Simulation summary

Calculations on As2Cr5Mn in P-4m2, no. 115 with DFT-PBE yield a largest atomic moment of 1.10 μB, a magnetisation of 0.09 T and a size of the spin polarisation at Fermi level of 15 %.

With r²SCAN+D4, we obtain for Ge2Sb2Te3Se2 in P-3m1 a volume of 27.9 Å³/atom.

With DFT-r2SCAN, we obtain for Pt3Ta3Ti2 in P6_3/mcm, no. 193 a volume of 16.7 Å³/atom.

With DFT-r2SCAN, we obtain for Fe4HfP2 in P4_2/mnm, no. 136 a volume of 12.7 Å³/atom.

With DFT-HSE06, we obtain for Mg4Mn2O8Ti in I4/mmm, no. 139 a volume of 10.5 Å³/atom.

With DFT-r2SCAN, we obtain for HfTa2Ru2B2 in Cmmm a bulk modulus of 260 GPa.

Calculations on Cl4Cs2Sr in I4/mmm, no. 139 with DFT-HSE06 yield a calculated band gap of 6.25 eV.

With DFT-r2SCAN, we obtain for CsLiHgS2 in I-4m2 a volume of 26.0 Å³/atom.

Calculations on Co2Ni2O5Zn in I4/mmm, no. 139 with r²SCAN+U yield a largest atomic moment of 2.58 μB, a magnetisation of 0.00 T and a lead of parallel spins over the best other order of -82 meV per magnetic atom.

With DFT-r2SCAN, we obtain for FeNa2S4Sc in P2/m, no. 10 a net magnetic moment of 0.00 μB/atom.

Calculations on B4O5S in C2, no. 5 with DFT-PBE yield a calculated band gap of 5.29 eV.

Calculations on F3IO3Pb2 in C2/m, no. 12 with r²SCAN+rVV10 yield a density of 6.86 g/cm³ and a cohesive energy of 3.67 eV/atom.

With DD-RSH-CAM, we obtain for BeH5K3 in P6_3mc, no. 186 a calculated band gap of 6.43 eV.

Calculations on manganous ferrite (MnFe2O4) in I-42m, no. 121 with r²SCAN+U yield a calculated band gap of 2.23 eV. As measured, MnFe2O4 (Fd-3m) has a band gap of 1.5 eV (nanostructure, 6 nm, diffuse reflectance).

Calculations on LaPt2 in I4_1/amd, no. 141 with DFT-r2SCAN yield a density of 12.63 g/cm³, an energy above competing phases of 83 meV/atom, a cohesive energy of 6.18 eV/atom and a states at Fermi level of 0.40 per eV per atom.

With the calculation of magnetocrystalline anisotropy (cubic symmetry alone, to second order), we obtain for CrF6K2Na in Fm-3m, no. 225 a self-consistent anisotropy constant K in r2SCAN of 0.00 MJ/m³, a self-consistent anisotropy energy per magnetic atom in r2SCAN of 0.000 meV, a self-consistent anisotropy field in r2SCAN of 0.0 T, a self-consistent bound on the energy product in r2SCAN of 0 kJ/m³ and a self-consistent magnetic hardness κ in r2SCAN of 0.00.

With DFT-HSE06, we obtain for LuN3Zn3 in P6_3/mmc, no. 194 a formation energy of -0.52 eV/atom.

With r²SCAN+rVV10, we obtain for caesium triiodide (CsI3) in Pnma, no. 62 a volume of 46.4 Å³/atom. When it is measured, the volume is 47.45 Å³/atom (diffraction).

Calculations on Ba2LuNbO6 in Fm-3m with DFT-r2SCAN yield a density of 7.19 g/cm³, an energy above competing phases of -85 meV/atom and a cohesive energy of 6.60 eV/atom.

Calculations on lithium hexafluororhodate(IV) (Li2RhF6) in P4_2/mnm, no. 136 with DFT-r2SCAN yield a volume of 10.7 Å³/atom. Experimentally, it has a volume of 10.83 Å³/atom (diffraction).

With r²SCAN+U, we obtain for cubic manganese hexafluorozirconate a bulk modulus of 77 GPa, a shear modulus of 27 GPa and a Young's modulus of 74 GPa.

With DFT-r2SCAN, we obtain for rock-salt tantalum(IV) carbide in Fm-3m, no. 225 a bulk modulus of 341 GPa. Experiment gives TaC (Fm-3m) a bulk modulus of 330 GPa (298 K, isothermal).

Calculations on lithium bismuthate (LiBiO3) in Pccn, no. 56 with r²SCANh yield a calculated band gap of 1.54 eV. As measured, it has a band gap of 1.63 eV.

With the learned potential PET-MAD, at its own relaxed structure and not DFT's, we obtain for Sr2IrSi7 in P4mm a volume by a learned potential of 18.53 Å³ per atom, a formation energy by a learned potential of -0.350 eV per atom and an energy above rivals by a learned potential of 108 meV per atom.